| Compound | Space group | System | lab value | Functional | Volume [Å³ per atom] |
|---|---|---|---|---|---|
| C2Sr | P-1 | - | C2Sr (I4/mmm): volume = 19.09 Å³/atom (diffraction) | r²SCAN | 17 |
| C3SnSr2 | Pmmm | - | - | r2SCAN+rVV10 | 21 |
| GeO2Sr | Pbcm | - | - | r²SCAN | 16 |
| CrPtTi2 | Fm-3m | - | - | GGA-PBEsol | 14 |
| CuMgPd | Imma | - | - | r²SCAN | 15 |
| W5N6 | P63/mcm | no spin | - | r²SCAN | 11 |
| Cu3SiO3 | P1 | - | - | r²SCAN | 12 |
| GeSe6Si2 | Fdd2 | - | - | r2SCAN+rVV10 | 28 |